First-principles data

MgCd5S3Se3 (Pm, no. 6), Se_i×, supercell of 24 atoms | HSE06@PBE | calculated largest energy gap near the Fermi level 1.488 eV | calculated electronic gap between occupied and empty levels 1.488 eV
Na3Cl2Br (P-6m2, no. 187) | HSE06@PBE | calculated largest energy gap near the Fermi level 4.987 eV | calculated electronic gap between occupied and empty levels 4.987 eV
Ga2AlB2N5 (Imm2, no. 44), C_N (next to 2 B), 1/25 substitution | hybrid DFT (HSE06) | calculated largest energy gap near the Fermi level 2.111 eV | calculated electronic gap between occupied and empty levels 1.784 eV | total spin moment per cell 1 Bohr magnetons | largest on-site spin moment 0.300 Bohr magnetons
Ga2InN3 (R3, no. 146) | HSE06@PBE | calculated largest energy gap near the Fermi level 1.952 eV | calculated electronic gap between occupied and empty levels 1.952 eV
rutile SnO2 | HSE06@PBE | calculated largest energy gap near the Fermi level 2.729 eV | calculated electronic gap between occupied and empty levels 2.729 eV [experiment: band gap = 3.6 eV (tetragonal)]
CaCH2O3Cl (C2/m, no. 12), Br_Cl, 1/4 substitution | DFT (r2SCAN) | calculated largest energy gap near the Fermi level 3.890 eV | calculated electronic gap between occupied and empty levels 3.890 eV
Al4TeSeS2 (P3m1, no. 156), V_S× (site 2 of 2), supercell of 72 atoms | hybrid DFT (HSE06) | calculated largest energy gap near the Fermi level 0.940 eV | calculated electronic gap between occupied and empty levels 0.940 eV
4H-ZnS (P63mc), Cd substituting for Zn (site 1 of 2), 1 in 16 | HSE06@PBE | calculated largest energy gap near the Fermi level 3.295 eV | calculated electronic gap between occupied and empty levels 3.295 eV [experiment: undoped ZnS (4H, P63mc): band gap = 3.85 eV]
Li8BC7 (P-1, no. 2), middle one of the dopant pairs | DFT-LDA | calculated largest energy gap near the Fermi level 2.297 eV | calculated electronic gap between occupied and empty levels 2.297 eV
ScGaO3 (R3c, no. 161) | HSE06+D3(BJ)-ATM | calculated largest energy gap near the Fermi level 5.704 eV | calculated electronic gap between occupied and empty levels 5.704 eV
Bi2Te3, S_Te (6-fold site) in a sheet, 1/21 substitution | hybrid DFT (HSE06) | calculated largest energy gap near the Fermi level 1.390 eV | calculated electronic gap between occupied and empty levels 1.390 eV
ThTe2I2 (C2/m, no. 12) | r2SCAN+D3(BJ) | calculated largest energy gap near the Fermi level 1.057 eV | calculated electronic gap between occupied and empty levels 1.057 eV
ordered AlSe0.5S0.5, 2D slab | HSE06@PBE | calculated largest energy gap near the Fermi level 2.843 eV | calculated electronic gap between occupied and empty levels 2.843 eV
α-cristobalite-like CO2, Li_i×, supercell of 24 atoms | hybrid DFT (HSE06) | calculated largest energy gap near the Fermi level 3.693 eV | calculated electronic gap between occupied and empty levels 0.177 eV | total spin moment per cell 1 Bohr magnetons | largest on-site spin moment 0.269 Bohr magnetons
GaAl3N4 (P-43m), Si substituting for N, 1 in 16 | PBE+D3(BJ) | calculated largest energy gap near the Fermi level 1.236 eV | calculated electronic gap between occupied and empty levels 0.000 eV [experiment: GaAl3N4 (alloy, P63mc): band gap = 5.2 eV (film, doped, 295 K, photoluminescence)]
ordered SnS1.25Se0.75 (P3m1, no. 156), V_S× (site 1 of 5), supercell of 36 atoms | hybrid DFT (HSE06) | calculated largest energy gap near the Fermi level 1.286 eV | calculated electronic gap between occupied and empty levels 1.286 eV [experiment: undoped SnS1.25Se0.75 (alloy, P-3m1): optical gap = 1.71 eV (300 K, piezoreflectance)]